Computed values

PBE run on B11 TiAg [P4/nmm], -1.5% [100] uniaxial strain finished: calculated E_gap = 0.00 eV
PBEsol run on ilmenite-type MnGeO3 [R-3], -1% uniaxial strain along [0001] (remark: doubtful) finished: calculated E_gap = 0.91 eV
HSE06 run on Ga4Te2SeS [P3m1] finished: calculated E_gap = 1.21 eV
HSE06@PBE run on CsPbBr3 [I4/mcm] finished: calculated E_gap = 2.27 eV
PBE+SOC run on Ga4P2AsSb [P-42m] (remark: doubtful: the gap is so narrow that the bands may be crossed or inverted) finished: calculated E_gap = 0.07 eV
B3LYP run on tetragonal ScGaAl2N4 [P-42m], +1.6% biaxial strain in (001), no Poisson relaxation finished: calculated E_gap = 4.60 eV
PBEsol run on trigonal Cd2ZnS2Se [P3m1], biaxially strained by +2.25% in the (0001) plane finished: calculated E_gap = 0.69 eV
vdW-DF-C09 run on ScAgGe [P-62m] finished: calculated E_gap = 0.00 eV
B3LYP run on SnSi2Ge3 [P3m1] finished: calculated E_gap = 1.02 eV
HSE06@PBE run on orthorhombic BC2N [P2221] finished: calculated E_gap = 3.36 eV; vs experiment: BC2N (phase not stated): band gap = 2.0 eV
GW (G0W0@PBE) run on ferroelectric NaNO2, biaxially strained by -2.4% in the (100) plane finished: calculated E_gap = 6.54 eV; vs experiment: unstrained NaNO2 (Imm2): optical gap = 3.14 eV (293.15 K, optical absorption edge)
RPBE run on stannite-type Cu2ZnSnS4, biaxially strained by +2.4% in the (100) plane finished: calculated E_gap = 0.00 eV
r2SCAN run on orthorhombic In3AlAs2P2 [Amm2] finished: calculated E_gap = 0.85 eV
HSEsol run on trigonal ScAlN2 [P3m1] finished: calculated E_gap = 4.35 eV
LDA run on trigonal NbWTa2S3Te3Se2 [P3m1], biaxially strained by -3% in the (0001) plane finished: calculated E_gap = 0.00 eV
r2SCAN run on w-BN, -1.5% [0001] uniaxial strain finished: calculated E_gap = 5.79 eV; vs experiment: unstrained BN (hexagonal, P63/mmc): band gap = 5.9 eV (direct)
HSE06@PBE run on hexagonal Be2InN2Cl [P-6m2], keeping the Be2YN2Cl lattice finished: calculated E_gap = 2.04 eV
PBE run on monoclinic TiMoGe4 [P2/c] finished: calculated E_gap = 0.00 eV
PBEsol run on hexagonal CaCu5 [P6/mmm] finished: calculated E_gap = 0.00 eV
PBEsol run on greenockite (CdS) finished: calculated E_gap = 1.05 eV; vs experiment: band gap = 2.42 eV
HSE06 run on arsenopyrite FeAsS, [100]–[010] shear strain: +6.75% (remark: doubtful: the step to a band edge, which was taken from another method's bands, may not hold here) finished: calculated E_gap = 1.48 eV; vs experiment: unstrained FeAsS (P21/c): band gap = 0.78 eV
GW (G0W0@PBE) run on tetragonal Cs2BrI [P4/mmm], biaxially strained by -1.5% in the (001) plane finished: calculated E_gap = 5.75 eV
LDA run on SrMg2CaH8 [P-3m1], on the lattice of SrMg2FeH8 finished: calculated E_gap = 0.00 eV
HSE06 run on tetragonal Ba2SnTiO6 [P4/mmm], biaxially strained by -1% in the (001) plane finished: calculated E_gap = 3.22 eV